{"formula": "trigonal ZrPt2S2Te4", "sg": "P3m1, No. 156", "case": "pressurized to 1 GPa", "xc": "optPBE-vdW", "near-Fermi-level density of states (DOS, window half-width ≈ 0.2 eV) [states/eV per atom]": 0.460}
{"formula": "orthorhombic MoSiB4", "sg": "Immm, No. 71", "xc": "GGA-PBEsol", "bulk modulus B [GPa]": 245}
{"formula": "cubic Lu2Sn2O7", "sg": "Fd-3m, No. 227", "xc": "GGA-PBEsol", "static k value": 21.7}
{"formula": "monoclinic Li2BiAsO6", "sg": "C2, No. 5", "xc": "SevenNet-0 (machine-learned potential)", "cell volume per atom [A^3/atom]": 12.0}
{"formula": "tetragonal Ba2Sc2O5", "sg": "P4/mmm, No. 123", "case": "pressurized to 3 GPa", "xc": "LDA", "remark": "without LO-TO splitting", "highest-frequency Γ mode without LO–TO splitting [cm-1]": 789}
{"formula": "PbO", "sg": "Pnma", "case": "at 2 GPa", "xc": "rVV10", "cell volume per atom [A^3/atom]": 18.5, "measured": "PbO (P4/nmm) at ambient pressure: volume = 19.67 Å³/atom (182 K, diffraction)"}
{"formula": "tetragonal VTi3C4", "sg": "I4/mmm, No. 139", "xc": "r²SCAN", "cell volume per atom [A^3/atom]": 9.8}
{"formula": "Pt6AgSb", "sg": "Fm-3m", "case": "on the lattice of Pt6CuSb", "xc": "r²SCAN", "calculated energy gap [eV]": 0.00}
{"formula": "LaCeIr2Ga6", "sg": "Amm2", "case": "+1% biaxial strain in the (001) plane", "xc": "HISS", "cell volume per atom [A^3/atom]": 19.6}
{"formula": "monoclinic ordered InI0.5Br0.5", "sg": "C2/m, No. 12", "xc": "HSE", "remark": "doubtful: it includes the strain energy of another functional's geometry", "formation energy [eV per atom]": -0.60}
{"formula": "rhombohedral HgZnSeTe", "sg": "R3m, No. 160", "xc": "HSE", "remark": "doubtful: the gap is so narrow that the bands may be inverted", "effective mass of electrons [mₑ]": 0.05}
{"formula": "monoclinic ZrNbSe4", "sg": "P2/m, No. 10", "xc": "r²SCAN+rVV10", "lowest zone-centre optic mode frequency (negative when imaginary) [cm-1]": 88.39}
{"formula": "WCo3Cu2", "sg": "P4/mmm", "xc": "GGA-PBEsol", "cell volume per atom [A^3/atom]": 11.5}
{"formula": "Mo2W3C5", "sg": "Amm2", "xc": "HSEsol+SOC", "calculated energy gap [eV]": 0.00}
{"formula": "Pd5Zn", "sg": "C2/m", "xc": "HSE", "calculated energy gap [eV]": 0.00}
{"formula": "HfVCSi", "sg": "Pmn21", "xc": "GGA-PBEsol", "Debye temperature (elastic) [K]": 420.0}